DFT results

ordered Na0.5Li0.5BiO3 (space group R3) | MACE-MPA-0 (machine-learned potential) | elastic constant C44: 9.09 GPa | Poisson's ratio (Hill average): 0.297 | longitudinal speed of sound in a polycrystal: 3.374 km/s | transverse speed of sound in a polycrystal: 1.811 km/s | elastic Debye temperature: 248.5 K
hcp Ru (space group P63/mmc) | PET-OMAD-S (machine-learned potential) | elastic constant C44: 173.6 GPa | Poisson's ratio (Hill average): 0.254 | longitudinal speed of sound in a polycrystal: 6.790 km/s | transverse speed of sound in a polycrystal: 3.900 km/s | elastic Debye temperature: 544.1 K [measured: C44 = 189.1 GPa, Poisson's ratio = 0.25 (hcp), longitudinal speed of sound = 6530 m/s, transverse speed of sound = 3.93 km/s (single crystal, 295 K), Debye temperature = 600 K (hexagonal)]
ordered In0.5Ga0.5Se0.5Te0.5 (space group P-6m2) | PBE+D3(BJ) (remark: doubtful) | elastic constant C44: 8.84 GPa | Poisson's ratio (Hill average): 0.272
sodium tantalum oxide NaTaO3 (space group R3c) | PBEsol | elastic constant C44: 45.36 GPa | highest zone-centre vibration of the computed cell: 938.4 cm⁻¹ | Poisson's ratio (Hill average): 0.287 | longitudinal speed of sound in a polycrystal: 5.671 km/s | transverse speed of sound in a polycrystal: 3.097 km/s | elastic Debye temperature: 450.9 K
rock-salt LaS | r²SCAN | elastic constant C44: 24.62 GPa | Poisson's ratio (Hill average): 0.285 | longitudinal speed of sound in a polycrystal: 5.019 km/s | transverse speed of sound in a polycrystal: 2.754 km/s | elastic Debye temperature: 310.7 K [measured: Debye temperature = 276 K (NaCl type, calorimetric, from specific heat at helium temperatures)]
intermetallic Ni3Pd (space group P-3m1) | EAM (force field) | elastic constant C44: 42.45 GPa
AgAsBiI (space group R3m) | MACE-MPA-0+D3(BJ) (machine-learned potential) | elastic constant C44: 7.93 GPa | Poisson's ratio (Hill average): 0.398 | longitudinal speed of sound in a polycrystal: 2.545 km/s | transverse speed of sound in a polycrystal: 1.046 km/s | elastic Debye temperature: 116.5 K
intermetallic Li3Cd (space group Fm-3m) | LDA | elastic constant C44: 26.79 GPa | Poisson's ratio (Hill average): 0.322
intermetallic Fe6CoPd5 (space group P4/mmm) | MACE-MPA-0 (machine-learned potential) | elastic constant C44: 95.83 GPa
hafnium titanium aluminum nitride HfTi4Al2N7 (space group R3m) | MACE-MPA-0 (machine-learned potential) | elastic constant C44: 138.8 GPa
KEuPt2As2 (space group P-3m1) | PET-OMat-S (machine-learned potential) | elastic constant C44: 14.87 GPa
ZrSi5N8 (space group I-4) | GFN1-xTB (tight binding) (remark: doubtful: the cell is unstable against strain in DFT) | elastic constant C44: 74.84 GPa
Ga2PAs (space group P3m1) | PET-OMAD-S (machine-learned potential) | elastic constant C44: 32.90 GPa | Poisson's ratio (Hill average): 0.259 | Vickers hardness (empirical estimate): 6.086 GPa | longitudinal speed of sound in a polycrystal: 5.097 km/s | transverse speed of sound in a polycrystal: 2.907 km/s | elastic Debye temperature: 346.7 K
bcc Ta | r²SCAN | elastic constant C44: 73.11 GPa [measured: C44 = 82 GPa (bcc)]
intermetallic CoAgCu (space group P3m1) | MACE-MPA-0 (machine-learned potential) (remark: not the ground state) | elastic constant C44: 34.80 GPa | Poisson's ratio (Hill average): 0.341 | longitudinal speed of sound in a polycrystal: 4.425 km/s | transverse speed of sound in a polycrystal: 2.171 km/s | elastic Debye temperature: 302.4 K
CHfSiW (space group R3m) | PET-OMAD-S (machine-learned potential) (remark: doubtful: it relaxed to a cell whose proportions differ from the given one's by over 8%) | elastic constant C44: 6.47 GPa | Poisson's ratio (Hill average): 0.438